Calculated properties

Calculations on PbCl2-type ytterbium dihydride with hybrid DFT (HSE06) (remark: 4f levels left out) yield a calculated E_g^dir of 5.022 eV.
Calculations on copper gallium bromide (CuGaBr4) [#10] with hybrid DFT (HSE06) yield a calculated E_g^dir of 1.669 eV.
With DFT (r2SCAN), we obtain for the (010) face of potassium sodium aluminum arsenide (K2NaAlAs2) [#72] (thickness t = 22.7 Å) a calculated E_g^dir of 1.433 eV.
With hybrid DFT (HSE06), we obtain for yttrium indium nitride (Y3In2N5) [#166] a calculated E_g^dir of 2.756 eV.
With rSCAN, we obtain for ordered Si0.5Ge0.25Sn0.25 [#156] (remark: doubtful: the gap is so narrow that the bands may be crossed or inverted) a calculated E_g^dir of 0.052 eV.
With DFT-PBE, we obtain for the (101) face of Bi2O2Te (bismuth oxytelluride) [#139] (thickness t = 11.4 Å) a calculated E_g^dir of 0.697 eV.
Calculations on an atomically thin sheet of AuHO2 [#31] (number of layers: 2) with DFT (LDA) yield a calculated E_g^dir of 1.517 eV.
Calculations on WSSe [#164] with DFT (LDA) yield a calculated E_g^dir of 1.766 eV. In the lab, WSSe (alloy, P63/mmc) shows an optical gap of 1.77 eV (1 layer, micro-photoluminescence peak).
With DFT (LDA), we obtain for Mg2AsI(11-20) [#156] (thickness t = 4.1 Å) a calculated E_g^dir of 1.736 eV.
Calculations on ordered Ge0.5Si0.5O2 [#113] with PBE0@PBE yield a calculated E_g^dir of 5.723 eV.
With HSE06@PBE, we obtain for an atomically thin sheet of WMoSeTe3 [#12] (1-layer slab) a calculated E_g^dir of 1.747 eV.
With PBE0@PBE, we obtain for a (100) thin film of GeSiN2O (thickness: approx. 10 Å, indexing: ordered cell) a calculated E_g^dir of 5.290 eV.
Calculations on CsI3 (cesium triiodide) [#62] with hybrid DFT (HSE06) yield a calculated E_g^dir of 2.852 eV. Experimentally, CsI3 (Pnma) has a band gap of 1.79 eV (single crystal).
Calculations on the (11-20) surface of wurtzite SnC [P63mc] (7.1 Å film, hydrogen-capped) with DFT-PBE yield a calculated E_g^dir of 2.596 eV.
Calculations on HgCd2SeTe2(100) [#119] (thickness t = 9.2 Å) with revPBE+D3 yield a calculated E_g^dir of 0.979 eV.
With HSE06@PBE, we obtain for an atomically thin sheet of ordered GeS0.5Se0.5 [#26] (number of layers: 3) a calculated E_g^dir of 1.651 eV. In experiments on bulk GeS0.5Se0.5 (alloy, Pnma), the smallest direct gap is 1.38 eV (polarised absorption and photoreflectance).
Calculations on α-cristobalite silica with PBEsol+D3 yield a calculated E_g^dir of 5.878 eV. When SiO2 (P42/mnm) is measured, the optical gap is 8.75 eV (single crystal, 290 K, optical absorption threshold).
With DFT-PBE, we obtain for the (100) face of hafnium tin oxide (HfSnO4) [#65] (thickness t = 13.7 Å) a calculated E_g^dir of 1.435 eV.
Calculations on Ga2Al2N3As(010) [#8] (thickness t = 8.4 Å) with r2SCAN+SOC yield a calculated E_g^dir of 1.306 eV.
Calculations on an atomically thin sheet of BiSbBr6 [#146] (number of layers: 3) with PBE0@PBE yield a calculated E_g^dir of 3.838 eV.
Calculations on ordered Sr0.5Ca0.5H2(100) [#31] (thickness t = 3.7 Å) with PBE0@PBE yield a calculated E_g^dir of 5.407 eV.
With DFT (r2SCAN), we obtain for a (100) thin film of KMgBi intermetallic (~7 Å thick, indexed on the ordered crystal's axes, outermost K replaced by In) a calculated E_g^dir of 0.326 eV.
With DFT-PBEsol, we obtain for SnGe4SeTe4(11-20) [#160] (thickness t = 6.3 Å) a calculated E_g^dir of 0.492 eV.
With TPSS, we obtain for the (110) face of Li3As (lithium arsenide) [#225] (thickness t = 19.5 Å) a calculated E_g^dir of 1.322 eV.
Calculations on the (010) face of indium gallium aluminum arsenide (InGaAlAs3) [#44] (thickness t = 6.2 Å) with RPBE yield a calculated E_g^dir of 0.880 eV.
With HSE06@PBE, we obtain for ordered Sn0.5Ge0.5S [#26] a calculated E_g^dir of 1.790 eV.
Calculations on the (11-20) face of calcium cadmium phosphide (CaCd2P2) [#164] (thickness t = 6.5 Å) with PBE0@PBE yield a calculated E_g^dir of 1.746 eV. Experimentally, bulk CaCd2P2 (P-3m1) has a band gap of 1.58 eV (powder, photoluminescence).
With PW91, we obtain for the (110) face of KF (potassium fluoride) [#225] (thickness t = 9.4 Å) a calculated E_g^dir of 4.668 eV. As measured, bulk KF (rocksalt, Fm-3m) has a band gap of 10.7 eV.
With DFT-PBE, we obtain for W2S3Se [Cm] a calculated E_g^dir of 1.526 eV.
With HSE06@PBE, we obtain for GaAs (gallium arsenide) a calculated E_g^dir of 0.769 eV. In experiments on GaAs (F-43m), the band gap is 1.4 eV (zincblende).
With HSE06@PBE, we obtain for wurtzite aluminum phosphide(10-10) (thickness t = 16.6 Å) a calculated E_g^dir of 2.697 eV. In the lab, bulk AlP (F-43m) shows a smallest direct gap of 3.62 eV (experimental value from Madelung's handbook).
With PBE0@PBE, we obtain for beta-gallium nitride(110) (thickness t = 4.8 Å) a calculated E_g^dir of 3.526 eV. When bulk GaN (zincblende, F-43m) is measured, the band gap is 3.3 eV (0 K).